DFT results

TiSn2S6, sheet
functional: PBE
calculated minimum direct energy gap: 0.964 eV

tetragonal hafnium oxide, +1% biaxial strain in the (001) plane
functional: rSCAN
volume per atom: 11 A^3/atom
lab value: unstrained HfO2 (P21/c): volume = 11.53 Å³/atom (diffraction)

Li4BiCo3O8 (C2/m, #12)
functional: PBE+U
calculated lowest unoccupied minus highest occupied band energy on the Brillouin-zone sampling grid (can exceed the band gap, 0 if smaller than 0.1 eV): 0.00 eV

rock-salt SnTe (Fm-3m)
functional: AM05
aggregate compressional wave velocity VP: 3.609 km/s
shear sound speed (polycrystalline): 2.138 km/s
Debye temperature derived from elastic moduli: 223.8 K
lab value: longitudinal speed of sound = 3.23 km/s (298 K), transverse speed of sound = 1838 m/s, Debye temperature = 132 K (cubic)

MgIr2O4 (Fd-3m, #227), +3% biaxial strain in the (001) plane
functional: PBEsol
remark: without LO-TO splitting
highest Γ-point phonon frequency: 551 cm-1

tungsten difluoride dioxide (WO2F2) (Pmc2_1, #26), -2% biaxial strain in the (100) plane
functional: rev-vdW-DF2
strain component in the direction normal to (100): 0.529 %

BST50 (BaSrTi2O6) (Pm, #6)
functional: MACE-MPA-0 (machine-learned potential)
volume per atom: 13 A^3/atom

InBiS2 (P3m1)
functional: HSE06@PBE
calculated minimum direct energy gap: 2.250 eV

Bi3SbTe6, 2D form, -1.5% biaxial strain in its plane
functional: PBE+D3(BJ)
mh* (harmonic average over directions): 0.285 m_0
strain energy: 3.864 meV per atom
average in-plane stress σ2D (+ tensile, − compressive): -1.283 N/m

ZrO2 (P42/nmc), +2% uniaxial strain along [001], other dimensions held
functional: PBEsol
strain energy: 3.817 meV per atom
uniaxial stress (tension positive): 5.537 GPa

HfGeS3Se (P3m1, #156)
functional: PBE+D3(BJ)
E_f: -0.9 eV per atom

CoPtPdNi (Pmmm)
functional: PBEsol
electronic density of states near the Fermi level (within about 0.2 eV): 1.372 states/eV per atom
average vF: 2.643 10⁵ m/s
spin polarization near the Fermi level: -71.17 %
highest spin moment of any atom: 1.884 μB

CoHg3O4 (Cm)
functional: PBEsol+U
magnetic moment per atom: 0.0 μ_B/atom

Li2ScTa (Pmm2, #25)
functional: LDA
average vF: 3.335 10⁵ m/s

CoAgAl (I4mm, #107)
functional: rev-vdW-DF2
remark: doubtful
electronic density of states near the Fermi level (within about 0.2 eV): 0.469 states/eV per atom

InGaP2 (P3m1, #156)
functional: PBEsol
wavenumber of the lowest-lying optical phonon at the Brillouin zone centre (negative if imaginary): 43.77 cm-1

WMoSe4, 2D form
functional: PBE
IP: 5.2 eV

SnSi2O6 (C222, #21)
functional: r²SCAN
mh* (harmonic average over directions): 1.960 m_0

SrPtSb (P-6m2, #187)
functional: PBE+SOC
calculated electronic band gap: 0.0 eV

bismuth ferrite (BiFeO3) (R3c, #161)
functional: LDA
electronic density of states near the Fermi level (within about 0.2 eV): 0.663 states/eV per atom
spin polarization near the Fermi level: -66.97 %
highest spin moment of any atom: 2.161 μB
lab value: ordered moment = 3.75 μB (R3c, for Fe)

PtPdGeSi (Pmc21), +1.6% uniaxial strain along [001]
functional: MACE-MPA-0 (machine-learned potential)
strain energy: 1.673 meV per atom
uniaxial stress (tension positive): 2.082 GPa

In2GaAlO6 (R3, #146), +1.5% shear strain between [1-100] and [0001]
functional: SevenNet-0 (machine-learned potential)
strain energy: 0.445 meV per atom
τ_shear: 0.856 GPa

10H-silicon carbide (P3m1, #156), -2.4% uniaxial strain along [0001]
functional: PBEsol
average strain perpendicular to the loading direction: 0.266 %

HfSi2N4 (Pm, #6), -2% uniaxial strain along [010]
functional: GFN1-xTB (tight binding)
strain energy: 4.101 meV per atom
uniaxial stress (tension positive): -5.325 GPa

InAlO3 (R3c)
functional: MACE-MPA-0+D3(BJ) (machine-learned potential)
compression modulus: 173 GPa

MgCoO2 (R-3m, #166)
functional: LAK
highest spin moment of any atom: 2.681 μB

Pt5HgP (P4/mmm, #123)
functional: optB88-vdW
electronic density of states near the Fermi level (within about 0.2 eV): 0.442 states/eV per atom

Sc2InAlN4 (P4/mmm, #123)
functional: PBEsol
effective mass of electrons: 0.27 m_0

SrFCl (P4/nmm), on the lattice of BaFCl
functional: PBE0@PBE
calculated minimum direct energy gap: 7.132 eV

MgZn3O4 (Cm)
functional: PBE
effective mass of electrons: 0.21 m_0

NaNbO2S (P4/mmm)
functional: SCAN
remark: doubtful
mh* (harmonic average over directions): 0.481 m_0

InScO3 (P6_3/mmc, #194)
functional: MACE-MPA-0 (machine-learned potential)
volume per atom: 13 A^3/atom